Crystal; Space group; System; Functional; Remark; Result; experimental value
trigonal manganese gallium germanide Mn2Ga2Ge; P-3m1, #164; (10-10) face, 7.1 Å film; PBEsol+DMFT; -; "largest lasting moment of a d shell in the paramagnet 3.277 μB; largest instantaneous moment of a d shell 3.461 μB"; -
hexagonal Fe-Co-Pt compound FeCo4Pt; P6/mmm, #191; (10-10) face, 13.8 Å film; MACE-MPA-0 (machine-learned potential); -; surface energy 2.2 J/m²; -
monoclinic Ti-Nb-Co compound TiNbCo4; C2/m, #12; -; SOGGA; -; density of states within about 0.4 eV of the Fermi level 1.427 states/eV per atom; -
inverse Heusler Mn2CoGe; F-43m; (110) surface, 8.0 Å film; DFT (LDA); doubtful; calculated band gap 0.0 eV; -
trigonal hafnium gallium nitride Hf10Ga6N; P-31m, #162; -; MACE-MPA-0 (machine-learned potential); -; "shear modulus (Hill average) 76.62 GPa; Young's modulus (Hill average) 190.0 GPa; elastic constant C11 238.3 GPa; elastic constant C12 84.81 GPa; elastic constant C13 63.82 GPa; elastic constant C33 202.2 GPa"; -
La4PdAg3; P4/mmm; Au substituting for Ag (14-fold site), 1 in 12; AM05; doubtful: it includes the strain energy of another functional's geometry; substitution energy -1.0 eV; -
orthorhombic nickel silicide Ni5Si2; Cccm, #66; neutral silicon vacancy, 28-atom cell, Si-rich; DFT-PBEsol; doubtful: it relaxed to a cell whose proportions differ from the given one's by over 8%; formation energy 3.3 eV; -
tetragonal scandium ruthenium nickel silicide ScRuNiSi2; I-4m2, #119; neutral nickel vacancy, 25-atom cell; r2SCAN+rVV10; -; density of states within about 0.4 eV of the Fermi level 0.481 states/eV per atom; -
β-ZrSi; Cmcm; Pb substituting for Si, 1 in 12; DFT-PBEsol; -; substitution energy 2.6 eV; -
tetragonal La-Pt-Pd-Ga compound LaPtPdGa2; P4/nmm, #129; (100) face, 8.6 Å film; HSE12s; doubtful: it includes the strain energy of another functional's geometry; surface energy 1.2 J/m²; -
hexagonal ordered V2Ge0.5Si0.5N; P-6m2, #187; (11-20) face, 7.3 Å film; DFT-PBEsol; -; density of states within about 0.2 eV of the Fermi level 0.881 states/eV per atom; -
Zr2ZnGa3; R-3m; neutral Zn-on-Ga antisite, 24-atom cell; DFT-HSE06; -; density of states within about 0.4 eV of the Fermi level 0.404 states/eV per atom; -
monoclinic ordered Cd0.4Zn0.6S0.2Se0.8; C2, #5; -; r2SCAN50; -; "calculated widest gap near the Fermi level 4.625 eV; calculated gap between filled and empty levels 4.625 eV"; -
Ag2SnSe3; Cm; Pb substituting for Sn, 1 in 6; DFT-HSE06; -; "calculated widest gap near the Fermi level 0.566 eV; calculated gap between filled and empty levels 0.566 eV"; undoped Ag2SnSe3 (phase not stated): band gap = 0.81 eV (293 K, photoelectric gap, photoconductivity)
tetragonal Ti-Ta-Ir compound Ti5TaIr2; P-4m2, #115; neutral iridium antisite on the titanium site (site 1 of 2), 32-atom cell, from the pure elements; DFT-PBEsol; -; formation energy -1.1 eV; -
CaNi5; P6/mmm; -; r2SCAN+rVV10; -; "density of states within about 0.4 eV of the Fermi level 1.040 states/eV per atom; spin polarisation near the Fermi level -65.57 %; largest spin moment on one atom 0.609 μB"; -
tetragonal MgGeP2; I-42d, #122; magnesium-site silver, 1 in 10; DFT-r2SCAN; -; substitution energy 2.2 eV; -
monoclinic Ti-Al compound TiAl3; C2/m, #12; titanium-site niobium, 1 in 9; DFT-HSE06; -; density of states within about 0.4 eV of the Fermi level 0.373 states/eV per atom; -
L12 Pt3In; -; (111) face, 6.9 Å film; TM; -; work function 5.0 eV; -
trigonal Mg-Rh-Cu compound Mg3RhCu2; P-3m1, #164; (10-10) face, 15.2 Å film; BEEF-vdW; doubtful: it includes the strain energy of another functional's geometry; surface energy 1.2 J/m²; -
hexagonal Ti-Al compound Ti4Al3; P63/m, #176; (0001) face, 6.7 Å film; DFT-r2SCAN; -; "mean distance to the nearest neighbour 2.739 Å; distance between the film's outermost nuclei 4.595 Å; shortest distance between two atoms 2.666 Å"; -
In2Ga3N5; I-4m2; P substituting for N (site 2 of 3), 1 in 25; AK13; -; "calculated widest gap near the Fermi level 1.072 eV; calculated gap between filled and empty levels 1.072 eV"; In2Ga3N5 (alloy, P63mc): band gap = 2.05 eV (film, optical transmission)
tetragonal ZrGe5N8; I-4, #82; -; DFT-HSE06; -; "calculated widest gap near the Fermi level 2.776 eV; calculated gap between filled and empty levels 2.776 eV"; -
orthorhombic ordered Cd0.2Hg0.6Zn0.2Se; Imm2, #44; (010) face, 8.5 Å film; DFT-r2SCAN; -; "mean distance to the nearest neighbour 2.545 Å; distance between the film's outermost nuclei 7.136 Å; shortest distance between two atoms 2.405 Å"; -
trigonal Ta2NbCN2; P3m1, #156; niobium-site zirconium, 1 in 4; DFT-r2SCAN; -; substitution energy 0.3 eV; -
tetragonal V-W-Al compound V3W2Al; P4/mmm, #123; -; DFT-PBEsol; -; volume 14 Å³ per atom; -
tetragonal Ta-V-Mo compound Ta2VMo3; P4/mmm, #123; (101) face, 9.0 Å film; BEEF-vdW; -; density of states within about 0.2 eV of the Fermi level 0.885 states/eV per atom; -
hexagonal zinc telluride ZnTe; P6422, #181; zinc-site tantalum, 1 in 12; GW (G0W0 from r2SCAN); -; "calculated widest gap near the Fermi level 0.241 eV; calculated gap between filled and empty levels 0.241 eV"; undoped ZnTe (F-43m): band gap = 2.28 eV (298 K)
C15 TiCo2; -; titanium-site arsenic, 1 in 8; DFT-PBEsol; -; "density of states within about 0.4 eV of the Fermi level 1.397 states/eV per atom; spin polarisation near the Fermi level -10.41 %; net spin moment of the cell 3.317 μB; largest spin moment on one atom 0.312 μB"; -
tetragonal Ti-Pd compound TiPd2; I4/mmm, #139; palladium-site vanadium, 1 in 18; MACE-MPA-0 (machine-learned potential); -; substitution energy 1.4 eV; -
CsAgCl3; I4/mmm; neutral C interstitial, 40-atom cell, from the pure elements; AM05; doubtful: it includes the strain energy of another functional's geometry; formation energy 2.7 eV; -
tetragonal Sc-Pt-Ni compound Sc3PtNi2; P4/mmm, #123; -; MACE-MPA-0 (machine-learned potential); -; formation energy -0.7 eV per atom; -